DFT results

r²SCAN gives Ti3Al5 (space group Pmmm) a density of states within about 0.2 eV of the Fermi level of 0.532 states/eV per atom. GGA-PBEsol gives WMo6 (space group Fmmm) (-1% biaxial strain in the (010) plane) a density of states within about 0.2 eV of the Fermi level of 0.562 states/eV per atom, an energy relative to the unstrained cell of 4.769 meV/atom and a mean in-plane stress, positive in tension of -4.983 GPa. GGA-PBEsol predicts that monoclinic ordered Sn0.375Si0.625 (space group Cm, no. 8) (in the Ge3Si5 lattice) (remark: doubtful) has a density of states within about 0.2 eV of the Fermi level of 0.050 states/eV per atom. TPSS predicts that trigonal Pt3TeSe5 (space group P3m1, no. 156) (+2.4% (0001) biaxial strain, out-of-plane dimension fixed) has a density of states within about 0.2 eV of the Fermi level of 0.336 states/eV per atom. GGA-PBEsol predicts that orthorhombic CoPdSbAs (space group Pmm2, no. 25) (+2.4% (001) biaxial strain, out-of-plane dimension fixed) (remark: doubtful: the k-mesh, or the interpolation on it, may be too coarse) has a density of states within about 0.2 eV of the Fermi level of 0.626 states/eV per atom. GGA-PBE predicts that tetragonal Bi2IrMnO6 (space group P4mm, no. 99) has a density of states within about 0.2 eV of the Fermi level of 0.365 states/eV per atom, a spin polarisation near the Fermi level of 23.81 % and a largest spin moment on one atom of 3.822 μB. r²SCAN predicts that TaSiC2 (space group P63mc) has a density of states within about 0.2 eV of the Fermi level of 0.311 states/eV per atom. rev-vdW-DF2 gives trigonal TiPbS2Se2 (space group P3m1, no. 156) (-0.75% (0001) biaxial strain) a density of states within about 0.2 eV of the Fermi level of 0.329 states/eV per atom. SCAN predicts that tetragonal Ba2PbSnO6 (space group P4/mmm, no. 123) (+1% (001) biaxial strain) (remark: doubtful) has a density of states within about 0.2 eV of the Fermi level of 0.039 states/eV per atom. LDA gives tetragonal CoRhNiAl3 (space group P4mm, no. 99) (in the IrRhNiAl3 lattice) a density of states within about 0.2 eV of the Fermi level of 0.533 states/eV per atom, a spin polarisation near the Fermi level of 5.22 % and a largest spin moment on one atom of 0.349 μB. LDA gives orthorhombic In2Al2N3P (space group Pmm2, no. 25) (+3% strain along the [100] axis, no transverse cell relaxation) a density of states within about 0.2 eV of the Fermi level of 0.067 states/eV per atom, an energy relative to the unstrained cell of 9.140 meV/atom and a uniaxial stress, positive in tension of 6.753 GPa. LAK gives tetragonal SnZr2CGe2 (space group I-4m2, no. 119) a density of states within about 0.2 eV of the Fermi level of 0.384 states/eV per atom. GGA-PBEsol gives SiSn (space group Fm-3m) (remark: doubtful: the k-mesh, or the interpolation on it, may be too coarse) a density of states within about 0.2 eV of the Fermi level of 0.523 states/eV per atom and a mean Fermi velocity of 12.95 10⁵ m/s. PBE+D3(BJ) gives trigonal zirconium ditelluride (space group P-3m1, no. 164) a density of states within about 0.2 eV of the Fermi level of 0.337 states/eV per atom, a mean Fermi velocity of 5.332 10⁵ m/s, a Drude plasma energy (mean over directions) of 3.159 eV, a Drude plasma energy (in the basal plane) of 3.552 eV, a Drude plasma energy (along c) of 2.167 eV and a resistivity times mean free path, ρλ (mean over directions) of 28.15 10⁻¹⁶ Ω m². r²SCAN gives hexagonal Fe6GaBi (space group P-6m2, no. 187) (opposite spins on successive (0001) layers) a density of states within about 0.2 eV of the Fermi level of 0.815 states/eV per atom, a spin polarisation near the Fermi level of -13.88 %, a largest spin moment on one atom of 2.758 μB and an energy relative to the ferromagnetic start of 260.9 meV per Fe atom. GGA-PBEsol predicts that rhombohedral PtNi (space group R-3m, no. 166) has a density of states within about 0.2 eV of the Fermi level of 1.492 states/eV per atom, a mean Fermi velocity of 3.310 10⁵ m/s, a spin polarisation near the Fermi level of -62.38 %, a largest spin moment on one atom of 0.747 μB, a Drude plasma energy (mean over directions) of 6.972 eV and a Drude plasma energy (in the basal plane) of 7.406 eV. Measurements on Ni0.5Pt0.5 (alloy, Fm-3m) find an ordered moment of 0.28 μB (for Ni, magnetic diffuse neutron scattering). WC predicts that tetragonal MgAg3 (space group I4/mmm, no. 139) has a density of states within about 0.2 eV of the Fermi level of 0.275 states/eV per atom and a mean Fermi velocity of 12.79 10⁵ m/s. GGA-PBEsol gives hexagonal SrCuP (space group P6_3/mmc, no. 194) a density of states within about 0.2 eV of the Fermi level of 0.121 states/eV per atom. r²SCAN predicts that TiMoN2 (space group P-3m1) (remark: doubtful) has a density of states within about 0.2 eV of the Fermi level of 0.273 states/eV per atom. GGA-PBE gives hexagonal ordered Si0.5Ge0.5 (space group P6_3/mmc, no. 194) (remark: doubtful) a density of states within about 0.2 eV of the Fermi level of 0.348 states/eV per atom and a mean Fermi velocity of 11.68 10⁵ m/s. r²SCAN predicts that cubic MgZrRuGa (space group F-43m, no. 216) has a density of states within about 0.2 eV of the Fermi level of 0.575 states/eV per atom and a mean Fermi velocity of 4.610 10⁵ m/s. GGA-PBE gives tetragonal Sr2RuTiO6 (space group P4/mmm, no. 123) a density of states within about 0.2 eV of the Fermi level of 0.351 states/eV per atom and a spin polarisation near the Fermi level of 21.77 %. MS2 gives cubic In2Cu (space group Fm-3m, no. 225) a density of states within about 0.2 eV of the Fermi level of 0.322 states/eV per atom and a mean Fermi velocity of 12.78 10⁵ m/s. GGA-PBE predicts that orthorhombic YbScSi2 (space group Amm2, no. 38) (+0.75% (100) biaxial strain) (remark: doubtful) has a density of states within about 0.2 eV of the Fermi level of 0.586 states/eV per atom, a mean Fermi velocity of 3.446 10⁵ m/s and an energy relative to the unstrained cell of 1.052 meV/atom. rev-vdW-DF2 predicts that trigonal WZrS3Se (space group P3m1, no. 156) has a density of states within about 0.2 eV of the Fermi level of 0.285 states/eV per atom. LAK predicts that monoclinic SnTiMoS6 (space group Cm, no. 8) has a density of states within about 0.2 eV of the Fermi level of 0.413 states/eV per atom. GGA-PBE gives MoN (space group P63/mmc) (at 12 GPa) a density of states within about 0.2 eV of the Fermi level of 0.374 states/eV per atom. GGA-PBE gives rhombohedral ordered InP0.5Sb0.5 (space group R3m, no. 160) a density of states within about 0.2 eV of the Fermi level of 0.046 states/eV per atom. SCAN predicts that orthorhombic HfTiSiGe (space group Pmm2, no. 25) (pressure: 6 GPa) has a density of states within about 0.2 eV of the Fermi level of 0.474 states/eV per atom. GGA-PBE predicts that FeCoNi2B2 (space group Fmm2) (+0.75% shear strain between [100] and [010]) has a density of states within about 0.2 eV of the Fermi level of 0.916 states/eV per atom, a spin polarisation near the Fermi level of -38.84 %, a largest spin moment on one atom of 2.058 μB, an energy relative to the unstrained cell of 0.164 meV/atom and a shear stress of 0.806 GPa. GGA-PBEsol gives Cd4Sn3Pb (space group I-42m) a density of states within about 0.2 eV of the Fermi level of 0.563 states/eV per atom. r²SCAN gives hexagonal ordered Ru2Ge0.5Si0.5 (space group P-6m2, no. 187) a density of states within about 0.2 eV of the Fermi level of 0.890 states/eV per atom, a spin polarisation near the Fermi level of -48.76 % and a largest spin moment on one atom of 1.076 μB.